Simulation summary

the tetragonal Pd$_2$CaAs$_2$(100) surface (I4/mmm, #139) (6.4 Å film) was studied in PBEsol, where its specific surface energy equals 0.94 J/m^2.
Within PBE, the (11-20) surface of MgAl (R-3m) (9.2 Å film) is found to have a work function Φ of 3.54 eV.
Within PBE, substitutional In on the Ge site in quartz-type germanium dioxide (11.1% In) is found to have a c lattice constant of 5.807 Å, an average distance from the impurity site to the 4 nearest atoms of 2.049 Å and a per-atom volume change ΔV/V$_0$ of 3.839 %.
Within MACE-MPA-0 (machine-learned potential), trigonal InAgNi (P3m1, #156) is found to have a bulk modulus B of 102 GPa.
Within r2SCAN, substitutional P on the C site in rhombohedral Al$_2$CS (R3m, #160) (1 in 16) (remark: doubtful) is found to have a total spin moment per cell of 0.000 Bohr magnetons and a highest spin magnetic moment among all atomic sites of 0.000 Bohr magnetons.
Within PBEsol, rhombohedral Ge$_5$SiN$_8$ (R$\bar{3}$m, #166) is found to have an average volume per atom of 9.7 Å3/atom.
Within HSE03, trigonal Cd$_5$ZnO$_6$ (P31m, #157) is found to have a calculated electronic band gap of 1.00 eV. Experiment gives Cd5ZnO6 (alloy, Fm-3m) an optical gap of 2.88 eV (film, optical absorption).
Within SCAN, orthorhombic TaScB$_4$ (Pmmm, #47) is found to have a near-Fermi-level density of states (DOS, window half-width ≈ 0.4 eV) of 0.108 states/eV per atom.
monoclinic Sn$_2$TiHfS$_8$ (C2/m, #12) was studied in MACE-MPA-0 (machine-learned potential), where its average volume per atom equals 23.0 Å3/atom.
the chalcopyrite copper gallium sulfide(110) surface (5.6 Å film) was studied in r2SCAN (remark: doubtful), where its shortest interatomic distance equals 2.178 Å.
Substitutional Sb on the S site (next to 3 W) in hexagonal MoWS$_4$ (P$\bar{6}$m2, #187) (1 in 16) was studied in rVV10, where its unit-cell parameter a equals 3.228 Å, its c lattice constant equals 12.74 Å, its average distance from the impurity site to the 3 nearest atoms equals 2.814 Å and its per-atom volume change ΔV/V$_0$ equals 3.171 %.
the delafossite CoPdO$_2$(11$\bar{2}$0) surface (R$\bar{3}$m, #166) (7.0 Å film) was studied in PBE (remark: doubtful: it includes the strain energy of another functional's geometry), where its specific surface energy equals 1.51 J/m^2.
rhombohedral BiSbSeTe$_2$ (R3m, #160) was studied in r2SCAN+D3(BJ), where its calculated lowest direct bandgap equals 0.391 eV.
Within PBEsol, a two-dimensional structure of Ge$_2$MoSiO$_6$ is found to have an average nearest-neighbour interatomic distance of 1.865 Å, a thickness between the outermost atoms of 3.998 Å, a unit-cell parameter a of 4.939 Å, an average bond length from Mo to its 6 closest atoms of 2.005 Å and an average bond length from Si to its 6 closest atoms of 1.810 Å.
the β-germanium nitride(0001) surface (P6$_3$/m, #176) (4.6 Å film) was studied in PBEsol, where its ionisation energy equals 6.13 eV.
Within PBE, the rhombohedral InCd$_3$(10$\bar{1}$0) surface (R$\bar{3}$m, #166) (4.8 Å film) is found to have a near-Fermi-level density of states (DOS, window half-width ≈ 0.2 eV) of 0.415 states/eV per atom.